DFT results

Q: What does PBEsol give for RbCaSbBr6 [P312]?
A: The formation energy is -1.5 eV per atom.

Q: What does r²SCAN give for ZrHf2Pb2O8 [C2/m]?
A: The volume is 16 Å³ per atom.

Task: estimate the rev-vdW-DF2 result for MoNbSe4 [P-3m1] (-3% strain along [11-20], no Poisson relaxation).
Answer: calculated band gap 0.0 eV

Task: estimate the vdW-DF3-opt2 result for LaGa [Pm-3m].
Answer: formation energy -0.6 eV per atom

Task: estimate the r2SCAN+D3(BJ) result for C12F8N4S2 [C2/m] (at 1.5 GPa).
Answer: longest distance from F to its first shell of neighbours 1.321 Å and change in volume -8.066 %

Task: estimate the PBEsol result for Hf2Al2BaO8 [P-3] (in the BaAl2Ti2O8 lattice).
Answer: mean electron effective mass 0.49 electron masses

Q: What does PBEsol give for Fe2PtCo2Ni2 [C2/m] (on the lattice of Fe2PtPd2Ni2)?
A: The density of states within about 0.2 eV of the Fermi level is 1.119 states/eV per atom, the spin polarisation near the Fermi level is -70.77 % and the largest spin moment on one atom is 2.862 μB.

Q: What does rVV10 give for C4H6N4O3S2 [P-1] (-1% biaxial strain in the (100) plane) (remark: doubtful)?
A: The hole mass (harmonic mean over directions) is 5.437 m_e.

Q: What does r²SCAN give for SnNb2Ca2Ge [Cmcm]?
A: The volume is 24 Å³ per atom.

Q: What does PET-OMAD-S (machine-learned potential) give for Mn2Hf3Si4 [C2/m]?
A: The volume is 15 Å³ per atom.

Q: What does SevenNet-0 (machine-learned potential) give for La3ScPt4 [P4/mmm] (on the lattice of Ca3ScPt4)?
A: The bulk modulus is 135 GPa.

Task: estimate the HSE12s result for γ-MnS [P63mc] (at 6 GPa) (remark: not the ground state).
Answer: net magnetic moment 1.5 μB per atom

Task: estimate the PET-MAD-S 1.6 (machine-learned potential) result for AlGa2InSb4 [P-42m].
Answer: volume 31 Å³ per atom

Task: estimate the LDA result for PtVSe2Te2 [Cm] (parallel (FM) spin order).
Answer: largest spin moment on one atom 0.614 μB, density of states within about 0.4 eV of the Fermi level 0.578 states/eV per atom and spin polarisation near the Fermi level 39.09 %

Task: estimate the SevenNet-l3i5 (machine-learned potential) result for In2Au3PdCa2 [P3m1] (at 1 GPa).
Answer: volume 22 Å³ per atom

Task: estimate the LDA result for In2AuPd [P-3m1].
Answer: density of states within about 0.2 eV of the Fermi level 0.400 states/eV per atom and mean Fermi velocity 9.542 10⁵ m/s

Task: estimate the DD-r2SCANH result for HgCN2 [P21/c] (-1% biaxial strain in the (001) plane).
Answer: calculated smallest direct gap 3.826 eV and median energy of the optical transitions 8.385 eV

Q: What does rSCAN give for PbFeGe [P42/mcm] (remark: doubtful: it includes the strain energy of another functional's geometry)?
A: The energy relative to the Ima2 order is 4.428 meV/atom.

Q: What does PBEsol give for Ba2PbGeO6 [P4/mmm]?
A: The density is 7.742 g/cm³, the mean distance to the nearest neighbour is 2.149 Å, the lattice constant a is 4.131 Å, the lattice constant c is 8.175 Å and the mean distance from the Pb site to its 6 nearest neighbours is 2.123 Å.

Q: What does MS-PBEl give for CdCu7 [Fm-3m] (under uniaxial strain of +0.75% in the [001] direction)?
A: The density of states within about 0.2 eV of the Fermi level is 0.314 states/eV per atom.

Task: estimate the PBEsol result for ZnS [Pm-3m].
Answer: volume 15 Å³ per atom
Experimentally, ZnS (16-layer polytype, P63mc) has a volume of 19.78 Å³/atom (diffraction).

Q: What does r²SCAN give for PtCo5WTi [Pmm2]?
A: The density is 12.62 g/cm³, the mean distance to the nearest neighbour is 2.504 Å, the lattice constant a is 3.581 Å, the lattice constant b is 3.642 Å, the lattice constant c is 7.280 Å and the mean distance from the W site to its 12 nearest neighbours is 2.551 Å.

Task: estimate the SevenNet-0 (machine-learned potential) result for VRuO3 [R-3].
Answer: lowest optical phonon at the zone centre (negative if imaginary) 64.33 cm⁻¹

Task: estimate the MACE-MPA-0 (machine-learned potential) result for MnIr2Ga [Fm-3m].
Answer: bulk modulus 237 GPa